Q: What does revTPSS give for orthorhombic perovskite NdScO3?
A: The cell parameter a is 5.798 angstrom, the unit-cell parameter b is 8.023 angstrom and the c is 5.581 angstrom.
When it is measured, a = 5.777, b = 8.005, c = 5.577 Å (diffraction, on the paper's own axes).